1. Ga₂CaSb₂ [R3̄m, rhombohedral]: PET-MAD-S 1.6 (machine-learned potential) volume 28.0 Å³ per atom
2. Al₂CaSi₂ [P3̄m1, trigonal], (0001)-plane biaxial strain: +1%: PBEsol+D3 volume 20.6 Å³ per atom [experimental value: unstrained Al2CaSi2 (P-3m1): volume = 21.11 Å³/atom (diffraction)]